First-principles data

Q: What does hybrid DFT (HSE06) give for interstitial H in zinc-blende SiGe (F-43m) (an ordered alloy, charge 0, spin 1/2, about C3v symmetry, nucleus: H with 1 Si at 1.58 Å, part of the defect, 4.33 Å from the atom with the most spin) (remark: this charge is never the stable one; probably depends on the cell's size; sensitive to the k-mesh)?
A: The net spin on the atom (in its Voronoi cell) is 0.056 electrons and the net s spin on the atom (in its PAW sphere) is 0.029 electrons.

Task: estimate the transition-state theory on optB88-vdW//r²SCAN+rVV10 result for the reaction C2H3O2* + H2O → AcOH + OH* at a full inhibitor layer of acetic acid (bound by AcOH → C2H3O2* + ½ H2; 5.6 per nm²) on pristine (100) surface of TiN (1.78 nm² cell, gas at 10 Pa) (remark: r2SCAN+rVV10 missed its lab check on layers' densities and losses).
Answer: Arrhenius activation energy of desorption of the gaseous product (250 °C) 0.91 eV and log10 of the rate constant of desorption of the gaseous product in s⁻¹ (250 °C) 8.9

Q: What does PBE0-D3(BJ) on r²SCAN+rVV10 geometries give for the reaction Si-CH3 + CH3OH → Si-OCH3 + CH4 of one molecule with one Si-CH3 bond in Si36N22C28H54 model of a-SiCN:H at 39 at% H (at one 1.86 Å bond picked for a low product, with the attacked Si bonded to 1 H, 2 N and 1 C, and the leaving C to 3 H and 1 Si at angles of 105°, 107° and 120° to the bond) (remark: the glass is a bond-switching model)?
A: The calculated gap of the cell at Γ (before the molecule comes) is 5.67 eV, the calculated gap of the cell at Γ (with the molecule beside it, before it reacts) is 5.65 eV, the calculated gap of the cell at Γ (at the transition state) is 5.66 eV and the calculated gap of the cell at Γ (in the product) is 5.68 eV.

Q: What does DFT (r2SCAN) give for a Ga atom (bonded to 4 O; 3.76 Å from the defect) at an O vacancy holding two H (charge +2; as one H on metal and a hydroxyl; the missing O was bonded to 1 In and 3 Zn; nearest metals Zn at 1.9 Å, In at 1.9 Å, Zn at 2.0 Å, Zn at 3.1 Å and Zn at 3.2 Å) in amorphous InGaZnO4 with a low mass density of 4.75 g cm⁻³ (remark: such values missed their lab check; a learned potential made the glass)?
A: The quadrupole coupling C_Q of ⁷¹Ga is -7.7 MHz and the field-gradient asymmetry η is 0.74.

Q: What does DFT (LDA) give for polar orthorhombic (Pca21) HfO2 with uncompensated vacancies on 1.56% of the O sites ((001) film at -2% biaxial strain, Hf32O63 cell, uniform polarization reversal with oxygen crossing the cation planes, through Pbcm) (remark: the same calculation in r2SCAN+rVV10 missed its lab check; real films switch at far lower fields)?
A: The intrinsic coercive field from the path's steepest slope (forward) is 22.4 MV/cm and the intrinsic coercive field from the path's steepest slope (backward) is 22.5 MV/cm.

Q: What does r²SCAN-D4//ωB97X-D3(BJ) give for the gas-phase dissociative electron attachment e⁻ + ZrCl3(dmp) → ZrCl2(dmp)⁻ + Cl (dmp: 3-dimethylaminopropyl) (remark: not checked against measurements)?
A: The thermochemical threshold energy at 0 K is 4.56 eV.

Q: What does DFT-PBEsol give for rutile TiO2 with 2 Al for Ti and 1 O vacancy in 16 formula units (lowest arrangement found, (110) film strained 50% of the way to the lattice of MoO2, space group Cm, the ideal rutile cell's axes a ≤ b, single domain at 0 K and fixed strain) (remark: the same calculation in r2SCAN+rVV10 missed its lab check; the rutile cell can't hold a distortion that may lower it; for one orientation of the dopants; the cell is polar, so this may be a frozen ferroelectric's response; r2SCAN+rVV10 missed a lab check of how strain shifts anatase's soft mode; undoped rutile TiO2 comes out much too soft)?
A: The polarization induced by 1 MV/cm (normal to the film, in the softer sense) is 6.05 μC/cm² and the energy density stored at 1 MV/cm (normal to the film, in the softer sense) is 2.93 J/cm³.

Task: estimate the r²SCAN on r²SCAN+rVV10 geometries result for a C atom (bonded to H and 2 C; C-C 1.37 to 1.41 Å) of intact adsorbed pyrrole on dehydrated amorphous SiO2 with strained, exposed Si sites and 1.4 free OH/nm² (coverage 0.69 per nm²) (remark: one small patch, and a learned potential made the glass; the surface is metastable, as it has a lower form).
Answer: Bader charge of C (ground state) 0.10 e, Bader charge of C (with the core hole, counting its charge) -1.22 e and adsorbate's gain of Bader electrons with the core hole (which overstates the charge transfer) 0.14

Task: estimate the rev-vdW-DF2 result for the I2_ad → 2 I_ad step on the Si-terminated IrSi(011) slab (bulk cell with b < a < c) (remark: this method missed its lab check; the saddle is mainly another motion than the bond's breaking).
Answer: activation barrier from the adsorbed reactant 0.02 eV and energy of the transition state relative to the gas-phase reactant -1.11 eV

Q: What does PBE0-D3(BJ)/SMD//B3LYP-D4 give for the aqueous cleavage of the Si-C bond of Si(OH)2F-CH2SiH3 (a cluster model of SiC or SiCO) by OH⁻ (3 further explicit waters, etchant at 1 mol/L, associative path) (remark: this method missed its lab check)?
A: The Gibbs energy of the reactant complex relative to the separated reactants (25 °C) is -21.3 kJ/mol, the Gibbs energy of the first transition state relative to the separated reactants (Si-O forms and 2 H transfers, 25 °C) is 39.3 kJ/mol, the Gibbs energy of the intermediate relative to the separated reactants (adduct, 25 °C) is 6.5 kJ/mol, the Gibbs energy of the second transition state relative to the separated reactants (Si-C breaks and H transfer, 25 °C) is 95.0 kJ/mol and the Gibbs energy of the product complex relative to the separated reactants (25 °C) is -91.8 kJ/mol.

Q: What does DFT (r2SCAN) give for intermetallic PdCd (P4/mmm) (r2SCAN structure)?
A: The mean Fermi velocity is 12.4 ×10⁵ m/s.

Task: estimate the harmonic transition-state theory on r²SCAN+rVV10//rev-vdW-DF2 result for the elementary step C2H4* → CH2CH* + H* on CH-covered Ru(0001) with 9.8 preadsorbed CH per nm² (1.02 nm² cell) (remark: the same calculation in rev-vdW-DF2 missed its lab check on clean surfaces' barriers).
Answer: log10 of the forward rate constant in s⁻¹ (200 °C) 8.3, log10 of the forward rate constant in s⁻¹ (300 °C) 9.1, log10 of the forward rate constant in s⁻¹ (400 °C) 9.7 and log10 of the backward rate constant in s⁻¹ (300 °C, per site at unit coverages) 5.7

Q: What does binary-encounter-Bethe (BEB) theory on Hartree-Fock orbitals with an ωB97M-V threshold give for gaseous Co(CO)(NO)(CNMe) (name: carbonyl(methyl isocyanide)(nitrosyl)cobalt) (remark: not checked against measurements; its ionization threshold is unsure; Hartree-Fock's electronic state may differ from DFT's; spin-contaminated)?
A: The total electron-impact ionization cross section at 8 eV is 0.145 Å², the total electron-impact ionization cross section at 10 eV is 0.399 Å², the total electron-impact ionization cross section at 12 eV is 0.781 Å², the total electron-impact ionization cross section at 15 eV is 1.47 Å², the total electron-impact ionization cross section at 20 eV is 3.45 Å² and the total electron-impact ionization cross section at 30 eV is 7.46 Å².

Q: What does hybrid DFT (HSE06) give for interstitial Zn in HfSiO4 (I41/amd) (remark: a lower state may be missing; the host's gap may be too narrow; this method missed its lab check)?
A: The transition level above valence band (+2/0) is 5.16 eV, the transition level below conduction band (+2/0) is 2.06 eV, the transition level above valence band (0/-2) is 6.05 eV and the transition level below conduction band (0/-2) is 1.16 eV.

Task: estimate the r²SCAN+rVV10 result for the reaction HfCp(NMe2)3 → C11H22HfN3* + H* (by C-H scission; HfCp(NMe2)3 = (cyclopentadienyl)tris(dimethylamido)hafnium) at a full inhibitor layer of trichloro(propyl)silane (bound by Si(nPr)Cl3 → SiC3H7* + 3 Cl*; 1.3 per nm²), less one molecule per cell, on bare tungsten(110) (1.48 nm² cell) (remark: not checked against measurements; an unconfirmed saddle; the inhibitors move aside, over an unknown barrier).
Answer: transition-state energy (relative to the separated reactants) -2.98 eV, activation barrier (from the adsorbed state) 0.27 eV and shift of the transition-state energy by the inhibitor (inhibited less uninhibited surface, each at its best site) 0.23 eV

Task: estimate the r²SCAN+rVV10 result for a vacuum-separated ZrO2 (011) slab containing 8 cation planes and constructed from the non-centrosymmetric orthorhombic structure (space group Pca2_1) (polar axis c, with 1 HCl taken up on each face per 38 Å² cell) (remark: not checked against measurements; includes the effect of the field from its faces' net charge; it may have no barrier to the lower form; only metastable).
Answer: excess stress per face along the cell's 5.27 Å edge (positive if tensile) -0.92 N/m, excess stress per face perpendicular to the cell's 5.27 Å edge (positive if tensile) 0.28 N/m and magnitude of the shear excess stress per face along the cell's 5.27 Å edge 0.08 N/m

Task: estimate the r²SCAN+SOC result for intermetallic Au2Be (I4/mmm) (remark: not checked against measurements).
Answer: squared Drude plasma energy (along a) 67.8 eV² and squared Drude plasma energy (along c) 68.8 eV²

Task: estimate the PW6B95-D3(BJ)//ωB97X-D3(BJ) result for the homogeneous gas reaction in which Pt(CH2CHCH2)2 oxidatively adds HI to afford PtH(CH2CHCH2)2I (remark: the same calculation in ωB97M-V missed its lab check on activation energies).
Answer: activation enthalpy at 298 K (from separated reactants, singlet path) 24.1 kJ/mol

Q: What does DFT (LDA) give for perovskite SrTiO3 with 1 Zn for Ti and 2 Nb for Ti in 8 formula units (lowest arrangement found, stress-free, space group P4, pseudocubic axes a ≤ b ≤ c, single domain at 0 K and fixed strain) (remark: the same calculation in r2SCAN+rVV10 missed its lab check; functionals give different space groups; the cell is polar, so this may be a frozen ferroelectric's response; omits the quantum motion that keeps real SrTiO3 non-polar)?
A: The permittivity between fields of ±1 MV/cm (along a) is 151, the polarization induced by 1 MV/cm (along a) is 13.32 μC/cm² and the energy density stored at 1 MV/cm (along a) is 4.93 J/cm³.

Task: estimate the rev-vdW-DF2 result for HI/RuSi(110) (CsCl-type, Ru/Si-terminated).
Answer: zero-point energy change on adsorption 0.03 eV, net Bader charge on the adsorbate 0.14 e, work function change on adsorption (one adsorbate per 0.97 nm²) -0.65 eV and highest harmonic wavenumber of the adsorbate 2018 cm-1

Q: What does DFT (r2SCAN) give for wurtzite AlN doped with 41.7% Gd on the cation sites (stress-free, one quasi-random Al28Gd20N48 cell)?
A: The longitudinal sound speed along c at open circuit is 6.35 km/s.

Q: What does optB88-vdW//rev-vdW-DF2 in VASP give for B2 IrAl (Pm-3m)?
A: The formation energy is -1.0 eV per atom.
Experiment gives it a formation enthalpy of -185 kJ/mol, or -0.961 eV per atom (give or take 0.018, by direct synthesis calorimetry).

Q: What does ωB97X-D3(BJ) give for gaseous AlH3⁺ (doublet, cation of: aluminium trihydride)?
A: The zero-point energy is 0.415 eV.

Q: What does r²SCAN on r²SCAN+rVV10 geometries give for adsorbed atomic S on clean (111) surface of copper (coverage 1.14 per nm²)?
A: The work function with the adsorbate is 5.08 eV.

Task: estimate the rev-vdW-DF2//r²SCAN+rVV10 result for the etch step (*Si)SiH2F → *SiF + SiH2(g) (SiH2 leaving) on mono-H-terminated Si(111), one H per top-layer Si (1.15 nm² cell) (remark: r2SCAN+rVV10 missed its lab check on desorption; a structure isn't fully relaxed).
Answer: reaction energy (to the separated products) 2.83 eV

Task: estimate the hybrid DFT (HSE06) result for Mg/Hf co-substituted wurtzite Al0.67Sc0.33N with cation-site fractions of 4.17% Mg and 4.17% Hf (stress-free, one quasi-random Al28Sc16Hf2Mg2N48 cell) (remark: this method missed its lab check).
Answer: calculated band gap (counting any defect levels) 4.3 eV

Task: estimate the RPBE//r²SCAN+rVV10 result for the reaction Zr(hfac)3* + F* + Hhfac(g) → Zr(hfac)4* + HF(g) at a top Zr atom (originally bonded to already come out onto the surface, 6.4 Å from its site, and has 6 F) on surface-fluorinated monoclinic ZrO2(-111) (F coverage: 18.0 atoms/nm²) (in a rebuilt form of the surface, 1.33 nm² cell) (remark: not checked against measurements; crowded by its periodic images; the surface has many rebuilt forms, and lower ones may exist; the surface is metastable, as it has a lower form).
Answer: reaction energy of the ligand's uptake 2.65 eV

Task: estimate the r²SCAN (VASP) result for substitutional Sn on the Sb site at the (111) intrinsic stacking fault in indium monoantimonide (F-43m) (charge -1).
Answer: Bader charge of Sn (on the site nearest the fault plane) -0.2 e, shortest Sn-In distance (on the site nearest the fault plane) 2.779 Å, displacement of Sn off its site (on the site nearest the fault plane) 0.00 Å, Bader charge of Sn (far from the fault) -0.2 e, shortest Sn-In distance (far from the fault) 2.775 Å and displacement of Sn off its site (far from the fault) 0.00 Å

Task: estimate the rev-vdW-DF2 result for the bond scission of adsorbed CH2CNHC that gives CH2CNC* and H* on rhodium (111) (remark: this method missed its lab check).
Answer: activation barrier from the adsorbed reactant 1.29 eV

Q: What does HISS give for N_O point defect close to the interface of amorphous HfO2 on amorphous InGaZn4O7 (0.5 Å into the amorphous InGaZn4O7 from interface 1) (remark: one site in one model; shallow levels aren't counted; its depth differs with its charge)?
A: The stable charge with the Fermi level at the VBM of amorphous InGaZn4O7 is 2 e and the stable charge with the Fermi level at the CBM of amorphous InGaZn4O7 is -1 e.

Q: What does B2GP-PLYP-D3(BJ)//ωB97X-D3(BJ) give for ion-pair production in the gas phase (e + OsCl4 → OsCl3⁺ + Cl⁻ + e) (remark: not checked against measurements; a ground state's spin is unsure)?
A: The thermochemical threshold energy at 0 K is 7.93 eV.

Q: What does DFT (r2SCAN) give for Sc-doped ZnO (P63mc, 6.25% of Zn sites substituted, 2.6×10²¹ cm⁻³) (periodic array of neutral dopants, at the undoped r2SCAN lattice) (remark: not checked against measurements)?
A: The mean linear lattice strain if the cell were freed is 0.698 %, the lattice strain along c if the cell were freed is 0.422 %, the lattice strain perpendicular to c if the cell were freed is 0.837 %, the linear lattice strain per dopant density is 2.64 Å³ and the calculated change in the band gap from the dopants' lattice strain alone is -0.026 eV.